Task: estimate the BEEF-vdW result for tetragonal uranium tetraboride [P4/mbm, tetragonal].
Answer: ΔEf -0.6 eV per atom
In the lab, UB4 (P4/mbm) shows a formation enthalpy of -245.7 kJ/mol (298 K).

Task: estimate the MS2 result for CsCl-type IrZr.
Answer: ΔEf -0.8 eV per atom

Q: What does B3LYP give for LaOBr [P4/nmm] (remark: it relaxed far from the starting structure)?
A: The ΔEf is -3.3 eV per atom.

Q: What does vdW-DF-cx give for Sr-åkermanite (distrontium magnesium disilicate) [P-421m, tetragonal]?
A: The ΔEf is -3.1 eV per atom.
Experiment gives it a formation enthalpy of -921.74 kcal/mol (298 K).

Task: estimate the r2SCAN result for 211 MAX phase AlNb2C.
Answer: ΔEf -0.6 eV per atom

Task: estimate the SCAN result for A15 Zr3Au [Pm-3n].
Answer: ΔEf -0.5 eV per atom

Task: estimate the PBEsol result for orthorhombic silver(I) chromate.
Answer: ΔEf -1.1 eV per atom
In the lab, it shows a formation enthalpy of -1.068 eV/atom (orthorhombic, 298 K).

Q: What does optB88-vdW give for Na2Ta4O11 [R-3c]?
A: The ΔEf is -3.0 eV per atom.

Q: What does B3LYP give for Cu2NiSn [Fm-3m]?
A: The ΔEf is 0.1 eV per atom.
In the lab, Cu2NiSn (alloy, Fm-3m) shows a formation enthalpy of -56.39 kJ/mol (298 K, tin solution drop calorimetry).

Q: What does revPBE+D3 give for bixbyite scandium(III) oxide?
A: The ΔEf is -3.5 eV per atom.
Measurements on it find a formation enthalpy of -1870 kJ/mol, or -3.87 eV/atom.

Q: What does LAK give for Bi2MnTe4 [R-3m]?
A: The ΔEf is -0.3 eV per atom.

Q: What does optB86b-vdW give for EuCd2P2 [P-3m1]?
A: The ΔEf is -0.6 eV per atom.

Q: What does revPBE+D3 give for cubic calcium boride [Pm-3m, cubic]?
A: The ΔEf is -0.4 eV per atom.
Experiment gives it a formation enthalpy of -28.6 kcal/mol (298 K).

Task: estimate the optB86b-vdW result for monoclinic yttrium(III) chloride [C2/m, monoclinic].
Answer: ΔEf -2.5 eV per atom
Experiment gives YCl3 (C2/m) a formation enthalpy of -1000 kJ/mol (298 K, thermochemical tables).

Q: What does HSE06+D3 give for rock-salt vanadium mononitride?
A: The ΔEf is -1.4 eV per atom.
As measured, it has a formation enthalpy of -52 kcal/mol (298 K).

Q: What does RPBE give for InF3 [R-3c]?
A: The ΔEf is -2.4 eV per atom.
As measured, it has a formation enthalpy of -1189 kJ/mol.